Computed values

CdSnSCl2 (Cmcm) by r2SCAN0 → theoretical widest gap near the Fermi level 4.459 eV, theoretical gap between filled and empty levels 4.459 eV; vs measured: CdSnSCl2 (orthorhombic): band gap = 2.87 eV
Bi2STeCl2 (P3m1), I at the Cl position (ICl) (site 1 of 2), 1 out of 8 by HSE06+D3(BJ) → theoretical widest gap near the Fermi level 1.427 eV, theoretical gap between filled and empty levels 1.427 eV
SrRuIrO6 (P312), neutral O interstitial, 27-atom cell by r2SCANh (remark: doubtful) → theoretical widest gap near the Fermi level 1.153 eV, theoretical gap between filled and empty levels 1.153 eV, net spin moment of the cell 3 μB, largest spin moment on one atom 1.929 μB
RbK2LaBr6 (R3), neutral K self-interstitial (K_i), 40-atom host supercell by RS-DDH → theoretical widest gap near the Fermi level 5.359 eV, theoretical gap between filled and empty levels 1.728 eV, net spin moment of the cell 1 μB, largest spin moment on one atom 0.466 μB
AgTl2I3 (R-3) by mBEEF → theoretical widest gap near the Fermi level 2.753 eV, theoretical gap between filled and empty levels 2.753 eV
wurtzite-derived Mg2PN3 by hybrid DFT (HSE06) → theoretical widest gap near the Fermi level 5.082 eV, theoretical gap between filled and empty levels 5.082 eV; vs measured: band gap = 5.3 eV (powder, N K-edge X-ray emission and absorption spectroscopy)
Ga4GeSb2Te (I-42m), Al at the Ga position (AlGa), 1 out of 16 by hybrid DFT (HSE06) → theoretical widest gap near the Fermi level 0.917 eV, theoretical gap between filled and empty levels 0.917 eV
monoclinic As2Se3 (P2_1/c), S at the Se position (SSe) (site 1 of 3), 1 out of 24 by DFT-LDA (remark: doubtful: it relaxed to a cell whose proportions differ from the given one's by over 8%) → theoretical widest gap near the Fermi level 0.604 eV, theoretical gap between filled and empty levels 0.604 eV; vs measured: undoped As2Se3 (P21/c): band gap = 2.1 eV (crystalline)